Simulation summary

LiO3Os [R-3c] was studied in DFT-r2SCAN, where its theoretical band gap equals 0.5 eV.
K3N [P4/mmm] was studied in DFT-r2SCAN, where its theoretical band gap equals 0.0 eV.
Within r2SCAN with independent particles and r2SCAN's gap, where absorption reaches 1 per μm, B1 SrTe (gap: own, wavelength: 450, thickness: 500) (remark: by direct transitions alone, 0.74 eV above the indirect gap) is found to have an absorption onset (α = 1 μm⁻¹) of 2.91 eV.
scheelite-type O4VYb was studied in the Hubbard-I limit (on PBEsol, with multiplets scaled to measurement), where its Hubbard-I lanthanide valency equals 3 and its charge transfer energy Δ_CT from the occupied bands to the 4f shell equals 3.9 eV.
Within optB86b-vdW, PbO [Pmmn] is found to have a crystal density of 9.11 g/cm³ and a ΔE vs. competing phases of -191 meV per atom. As measured, PbO (litharge, P4/nmm) has a density of 9.14 g/cm³.
CoO4Te [P21/c] was studied in a Pourbaix diagram (r2SCAN+U, with tabulated energies of ions and oxides), where its maximum fraction of atoms other than O and H dissolved or released as gas at pH 0 between 1.23 and 1.8 V equals 100 %, its volume of oxygen-bearing solid products relative to the original volume at the maximum Pourbaix decomposition energy (pH 0, 1.23 to 1.8 V) equals 0.0 and its largest thermodynamic driving force for aqueous decomposition at pH 0 over the 1.23 to 1.8 V potential window equals 0.09 eV/atom.
Within DFT-PBE, TaTi2 [P-3m1] is found to have a crystal density of 8.74 g/cm³, a cohesive energy (E_coh) of 6.15 eV/atom and a density of states at the Fermi energy of 1.84 per eV per atom.
CoIn4SrZn [P4/mmm] was studied in DFT-r2SCAN, where its bulk modulus equals 50 GPa.
Li3Si [Cmmm] was studied in DFT-PBE, where its theoretical band gap equals 0.0 eV.
Within DFT-r2SCAN, HfSi6Zr2 [Cmcm] is found to have a net magnetic moment μ of 0.0 μB/atom.
Within DFT-PBE, Ni3SSe2Si3 [Pmn21] is found to have a modulus of rigidity (G) of 64 GPa and an elastic modulus (E) of 162 GPa.
Within DFT-r2SCAN, F6Fe2Rb [Imma] is found to have an average volume per atom of 16 Å³ per atom. In experiments on F6Fe2Rb (Pnma), the volume is 14.78 Å³/atom (296 K, diffraction).